Simulation summary

Formula & Symmetry & Case & Method & Remark & Result & expt. \\
\hline
InGaO3 (indium gallium oxide) & R32, rhombohedral & - & PBEsol & doubtful: it includes the strain energy of another functional's geometry & heat of formation -1.74 eV/atom & - \\
WSeTe & P-3m1, trigonal & - & rVV10 & - & second-order elastic constant C33 53.51 GPa; second-order elastic constant C44 14.91 GPa; ν (Hill average) 0.224 & - \\
alpha-quartz SiO2 & - & - & PBEsol & - & average volume per atom 12.9 Å³ per atom & volume = 12.58 Å³/atom (diffraction) \\
1T-SnSe2 & - & biaxially strained by +2% in the (0001) plane, cell otherwise fixed & PBE+D3(BJ) & - & avg. NN distance rNN 2.751 Å; shortest bond length from Sn to its first coordination sphere 2.751 Å; maximum distance from Sn to its first-shell neighbors 2.751 Å & - \\
GaAlSb2 & R3m & +1% biaxial strain in the (0001) plane & PBE+D3 & - & strain-induced change in total energy 2.034 meV per atom; average in-plane stress (tensile positive) 1.090 GPa & - \\
NiAs-type TiS & - & under uniaxial strain of -0.5% in the [0001] direction & PBE & - & mean transverse strain ε_trans 0.170 % & - \\
InAl2Sb3 & P3m1 & - & PET-OMAD-S (machine-learned potential) & - & bulk modulus B 46 GPa & - \\
PdAu7 & Cmmm & -1% uniaxial strain along [100] & WC & - & average volume per atom 17.0 Å³ per atom & - \\